Compound  Symmetry  Case  Functional  Remark  Result  experiment
CuGaHfPd  F4̄3m  -  PBEsol  without LO-TO splitting  highest Γ-point phonon frequency 165 cm^-1  -
Ag₃AuTe₂  R32  -  r2SCAN+D4  -  calculated band gap 1.20 eV  Ag3AuTe2 (cubic petzite, I4132): band gap = 0.58 eV (powder, 300 K, UV-Vis-NIR diffuse reflectance)
CaPd₃Si₆Sr₂  C2/m  -  PBEsol  -  lattice parameter a 7.001 Å; b-axis lattice constant 12.46 Å; unit-cell parameter c 5.949 Å; density ρ 4.931 g cm⁻³; average nearest-neighbor distance 2.619 Å; lattice angle β of the conventional cell 114.2 °  -
MoAl2  Cmmm  on the lattice of TaAl2  r2SCAN  -  average nearest-neighbor distance 2.677 Å; average distance from the Mo site to its 12 nearest neighbors 2.850 Å  -
MoNbV₄  F4̄3m  -  vdW-DF3-opt2  -  calculated band gap 0.00 eV  -
AlBi₂O₆Sc  R3  (0001) biaxial strain, ε = -0.75%  r2SCAN  -  perpendicular strain ε_⊥ along the (0001) normal 0.383 %  -
CHfN₃Nb₃  I4mm  -  MACE-MPA-0 (machine-learned potential)  -  stiffness matrix element C44 56.71 GPa; isotropic Poisson ratio (VRH) 0.348; aggregate compressional wave velocity V_P 6.626 km/s; aggregate shear-wave velocity V_S 3.196 km/s; Θ_D (elastic) 476.6 K  -
LuO₆Sc₂Sn₃  C2/m  -  r2SCAN  -  density ρ 6.445 g cm⁻³; average nearest-neighbor distance 2.179 Å; lattice parameter a 5.639 Å; b-axis lattice constant 9.759 Å; unit-cell parameter c 6.973 Å; lattice angle β of the conventional cell 105.7 °  -
AlCoCuTi  Pmmm  -  PBEsol  -  intrinsic resistivity at 300 K 27.7 uOhm cm  -
Al3PN2  P3m1  -  PBEsol  -  Θ_D (elastic) 608.7 K  -
ordered Ta₁.₂₅Nb₀.₇₅Pt  I4mm  -  r2SCAN+SOC  -  density of states within about 0.4 eV of the Fermi energy 0.746 states/eV per atom; E_mix (ref. Nb₂Pt and Ta₂Pt, both P4/nmm) -14.99 meV atom⁻¹  -
Cs3CuF6  P-1  at 2 GPa  r2SCAN  -  average volume per atom 19.4 Å^3/atom  -
Ba6S5  C2/m  -  PBEsol  -  average volume per atom 34.5 Å^3/atom  -
NH4At  Imm2  -  r2SCAN+D3(BJ)-ATM  -  average volume per atom 16.7 Å^3/atom  -
AsBeCdSb₃Sn₂  Cm  -  MACE-MPA-0 (machine-learned potential)  -  average volume per atom 30.1 Å^3/atom  -
tetradymite (Bi₂STe₂)  R3̄m  shear strain of +1.2% between the [112̄0] and [0001] directions  r2SCAN+rVV10  -  calculated band gap 0.57 eV  unstrained Bi2STe2 (R-3m): band gap = 0.22 eV (polycrystal, from the Seebeck coefficient against temperature)
SiTaTi  I4/mmm  keeping the ZrTiSi lattice  r2SCAN+SOC  -  calculated band gap 0.00 eV  -
L12 Ni₃Pt  Pm3̄m  (110) biaxial strain, ε = -1%  SCAN  -  density of states within about 0.2 eV of the Fermi energy 0.756 states/eV per atom; average v_F 3.810 10⁵ m/s; near-E_F spin polarization -55.74 %; max. atomic spin moment m_s 0.961 Bohr magnetons  -
Ca₃O₈Zn₅  P3m1  -  SOGGA  -  ΔH_f -1.86 eV per atom  -
At₃Lu  Cmcm  -  rVV10  -  calculated band gap 1.53 eV  -
AlMnSn  Pnma  (001) biaxial strain, ε = -0.8%  PBEsol  -  calculated lowest direct bandgap 0.500 eV  -
OSZn₂  I4̄2d  -  r2SCAN  -  lattice parameter a 4.962 Å; unit-cell parameter c 9.923 Å; density ρ 4.862 g cm⁻³; average nearest-neighbor distance 2.082 Å; shortest S–neighbor distance in the first coordination shell 2.316 Å; distance from S to its farthest first-shell neighbor 2.316 Å  -
V2CSn  R-3m  -  r2SCAN  -  ab-plane electron-phonon resistivity at 300 K 28.43 uOhm cm; c-axis electron-phonon resistivity at 300 K 50.16 uOhm cm; electron-phonon interaction constant lambda 0.661; mean free path of electrons at 300 K 2.902 nm  -
GaInO₄Zn  R3m  uniaxial strain ∥ [0001]: +2%  PET-OMAD-S+D3(BJ) (machine-learned potential)  -  strain energy 2.574 meV atom⁻¹; longitudinal stress in uniaxial tension (+) or compression (−) 3.598 GPa  -
BaGa₂Ni₂  I4/mmm  -  PBEsol  -  ΔH_f -0.26 eV per atom  -
In₂ScZn  P4/mmm  -  PET-OMAD-S (machine-learned potential)  without LO-TO splitting  highest Γ-point phonon frequency 229 cm^-1  -
Cs2K2ZnP2  R-3m  -  r2SCAN  -  ΔH_f -0.50 eV per atom  -
Sc7GaN8  I4/mmm  -  HSE06  -  calculated lowest direct bandgap 1.157 eV  -
Cs3TeO4F  P-43m  -  HSE06  -  calculated band gap 5.06 eV  -
AlScZr₂  P4mm  -  MACE-MPA-0 (machine-learned potential)  without LO-TO splitting  highest Γ-point phonon frequency 248 cm^-1  -
YZn3N3  P63/mmc  -  SevenNet-0 (machine-learned potential)  -  arithmetic mean of the Voigt and Reuss shear moduli 61.27 GPa; VRH-averaged elastic modulus E 159.9 GPa; stiffness matrix element C11 234.2 GPa; stiffness matrix element C12 108.8 GPa; stiffness matrix element C13 89.30 GPa; stiffness matrix element C33 195.4 GPa  -
AsBGa₃N₃  P3m1  -  PBEsol  without LO-TO splitting  highest Γ-point phonon frequency 891 cm^-1  -